- In2Co in P4/mmm: MS1 volume per atom 19.0 Å3/atom; vs measured: In2Co (Fddd): volume = 18.46 Å³/atom (diffraction)
- TlK2CsCl4 in P2/m, ε_biax = +1.6% in the (001) plane: MACE-MPA-0 (machine-learned potential) volume per atom 36.5 Å3/atom
- ScYS2 in P4/mmm: LDA volume per atom 18.4 Å3/atom
- Zn3AgKO4 in Cm: MACE-MPA-0 (machine-learned potential) volume per atom 14.3 Å3/atom
- AlRhCo2 in P4/mmm: HISS volume per atom 12.8 Å3/atom
- Sn2Ag2Ba in I4/mmm, ε_biax = -1.5% in the (100) plane: HSE volume per atom 26.7 Å3/atom; vs measured: unstrained Sn2Ag2Ba (I4/mmm): volume = 26.26 Å³/atom (diffraction)
- NaLuO2 in P63/mmc, at 4 GPa: N12 volume per atom 12.7 Å3/atom
- Sr2GeO4 in P21/m, at 6 GPa: rigid-ion Morse (force field) volume per atom 14.9 Å3/atom
- Y4AsBiSb2 in Cmmm: HSE volume per atom 28.7 Å3/atom
- Zr5Si in R32: HSE volume per atom 21.4 Å3/atom
- CdMg3S3Se in Pmm2: PBEsol+D3(BJ)-ATM volume per atom 23.3 Å3/atom
- ordered BaSn0.5Ge0.5 in Amm2: MACE-MPA-0 (machine-learned potential) volume per atom 36.7 Å3/atom